r2SCAN gives orthorhombic lanthanum tantalate (biaxially strained by -3.6% in the (001) plane) a theoretical smallest direct gap of 4.165 eV. HSE03 predicts that In3GaTe2Se2 [P3m1] (+1% uniaxial strain along [1-100], other dimensions held) has a theoretical smallest direct gap of 0.586 eV. HSE03 predicts that orthorhombic ordered PbZr₀.₅Ti₀.₅O₃ [#44] (sheared by +0.75% between the [001] and [010] axes) has a theoretical smallest direct gap of 3.968 eV. PBE0@PBE gives InGaY2N4 [P-42m] (-1.5% biaxial strain in the (100) plane) a theoretical smallest direct gap of 2.223 eV. PBEsol0 predicts that Sc3GaO6 [R3] (+3% biaxial strain in the (11-20) plane) has a theoretical smallest direct gap of 6.768 eV. When Ba2BiTaO6 (R-3) is measured, the band gap is 3.2 eV (film, 40 nm, optical absorption). SCAN predicts that rhombohedral Ba₂BiTaO₆ [#148] (+2% uniaxial strain parallel to [0001]) has a theoretical smallest direct gap of 2.867 eV. When unstrained ZnF2 (P42/mnm) is measured, the band gap is 7.0 eV. HSE06@PBE predicts that rutile ZnF2 [P42/mnm] (+1.5% uniaxial strain along [001]) has a theoretical smallest direct gap of 5.955 eV. PBE gives trigonal HfSiC₂ [#156] a theoretical smallest direct gap of 0.836 eV.